Benchmark for U2Cu2As3O (P4/nmm)

Lattice constant c. Calculations give 17.63 Å with DFT (PBEsol). Measurements give 17.916 Å.

Lattice constant a. Calculations give 3.854 Å with DFT (PBEsol). In the lab it is 3.911 Å.